PtS (P42/mmc), at 6 GPa
functional: HSE06
theoretical min. direct gap: 1.878 eV
expt.: PtS (P42/mmc) at ambient pressure: optical gap 0.8 eV (300 K, direct)

zinc hafnium nitride (ZnHfN$_2$) (#122)
functional: DD-RSH-CAM
theoretical min. direct gap: 4.253 eV

lutetium rhodium fluoride (LuRhF$_6$) (#148)
functional: r²SCAN0
theoretical min. direct gap: 5.881 eV

potassium lanthanum niobium oxide (KLa$_2$NbO$_6$) (#12), (010) biaxial strain, ε = -1.5%
functional: TASK
theoretical min. direct gap: 5.151 eV

magnesium cadmium tungsten oxide (MgCd$_2$WO$_6$) (#146), external pressure of 7.5 GPa
functional: r2SCAN
theoretical min. direct gap: 3.196 eV

potassium thorium tin sulfide (K$_2$ThSnS$_4$) (#10)
functional: HSE06
theoretical min. direct gap: 2.265 eV

Hf$_2$SnSSe$_5$ (#156)
functional: DSH
theoretical min. direct gap: 1.995 eV

ordered Sn$_{0.5}$Ge$_{0.5}$O$_2$ (#119), external pressure of 15 GPa
functional: HSE06
theoretical min. direct gap: 4.670 eV

InGaAl3P5 (Imm2), +1% biaxial strain in the (001) plane
functional: rMS-RPBEl
theoretical min. direct gap: 1.791 eV

SrBi2O4 (C2/m), +1.5% biaxial strain in the (100) plane, other dimensions held
functional: PBE0+SOC
theoretical min. direct gap: 4.373 eV

Mg2Zn3S5 (I4/mmm)
functional: HSE06
theoretical min. direct gap: 2.222 eV

calcium yttrium tin oxide (CaY$_2$SnO$_6$) (#146), (10-10) biaxial strain, ε = +4.5%
functional: evGW0@r²SCAN
theoretical min. direct gap: 5.459 eV

N (#136), external pressure of 3 GPa
functional: DD-RSH-CAM
theoretical min. direct gap: 13.09 eV
expt.: N2 (Pa-3): optical gap 8.5 eV (film, 6 K, VUV absorption)

lithium yttrium carbide (LiYC) (#216)
functional: WC
theoretical min. direct gap: 0.756 eV

magnesium carbide (Mg$_2$C$_3$) (#12), +3.6% strain applied along the [001] axis
functional: HSE06
theoretical min. direct gap: 2.649 eV
total energy per atom referenced to zero strain: 3.308 meV/atom
tension-positive uniaxial stress: 2.772 GPa

CsRb2KS2 (P-4m2), +1.2% uniaxial strain along [100]
functional: DSH
theoretical min. direct gap: 4.425 eV

MgScNO (#123), external pressure of 5 GPa
functional: HSEsol
theoretical min. direct gap: 1.837 eV

ordered Mg$_{0.5}$Cd$_{0.5}$S (#160), external pressure of 3 GPa
functional: MS2
theoretical min. direct gap: 2.427 eV

Zn$_4$Hg$_2$Se$_4$TeS (#8)
functional: HSE06
theoretical min. direct gap: 0.703 eV
hole effective mass (harmonic mean over directions): 0.250 mₑ

La$_2$Y$_2$O$_4$TeSe (#38), (001) biaxial strain, ε = +2%
functional: PBEsol
theoretical min. direct gap: 2.097 eV

In5GaP4Sb2 (C222)
functional: HSE06
theoretical min. direct gap: 0.679 eV

rhombohedral KNbO3 (R3m)
functional: HSE06
theoretical min. direct gap: 4.578 eV

wurtzite CdSe (P63mc), +2% uniaxial strain along [1-100]
functional: evGW@r²SCAN
theoretical min. direct gap: 1.596 eV
expt.: unstrained CdSe (hexagonal, P63mc): band gap 1.8 eV

Pb$_6$SSe$_5$ (#12), +1% biaxial strain in (100), no Poisson relaxation
functional: TPSS
theoretical min. direct gap: 0.474 eV